Simulation summary

compound  symmetry  system  expt.  method  remark  calculated minimum direct band gap [eV]
barium lead hafnium oxide (BaPbHf2O6)  P4/mmm, tetragonal  -  -  GW (G0W0 from PBE)  -  4.378
GeSi3O8  Cmmm, orthorhombic  -  -  revTPSS  -  3.765
W4SSe7  P3m1, trigonal  -  -  PBE+D3(BJ)  -  1.110
Al3P2As  C222  +2.4% biaxial strain in the (001) plane  -  HSE06@PBE  -  1.925
Sn2SiGeO8  P1, triclinic  -1.6% biaxial strain in the (010) plane  -  PBE0  -  5.044
rock-salt CaS  Fm-3m, cubic  -1% uniaxial strain along [001]  unstrained CaS (Fm-3m): smallest direct gap = 5.3 eV  B3LYP  -  4.769
RbNbO3  Pm  on the lattice of KNbO3  -  HSE06@PBE  -  4.423
potassium calcium fluoride (KCaF3)  Pm-3m, cubic  -  KCaF3 (Pnma): band gap = 10.86 eV  GW (G0W0 from PBE)  -  10.04
lanthanum gallium oxide (LaGaO3)  Pm-3m, cubic  at 2 GPa  LaGaO3 (orthorhombic perovskite, Pnma) at ambient pressure: band gap = 4.4 eV  GW (G0W0 from PBE)  -  4.789
gamma-Zn3P2O8  -  +4.5% shear strain between [001] and [010]  -  HSE06  -  5.699
BaPbSn2O6  Amm2  -3% biaxial strain in the (100) plane  -  GLLB-SC  -  4.138
magnesium zinc oxide (MgZn7O8)  Pm, monoclinic  +1.6% uniaxial strain along [010]  -  HSE06+D4  -  2.639
Sb2Se2Te  R-3m  +1% biaxial strain in the (0001) plane  -  LDA  doubtful: the gap is so narrow that the bands may be crossed or inverted  0.043
BN  F-43m  -2.4% biaxial strain in the (001) plane, other dimensions held  BN (hexagonal (layered), P63/mmc): smallest direct gap = 6.42 eV (film, 300 K, photocurrent excitation spectroscopy)  GFN1-xTB (tight binding)  -  10.12
titanium germanide (TiGe)  F-43m, cubic  on the lattice of SnGe  -  WC  -  0.355
NbGaO2Se2  -  two-dimensional structure  -  HSE06@PBE  -  1.991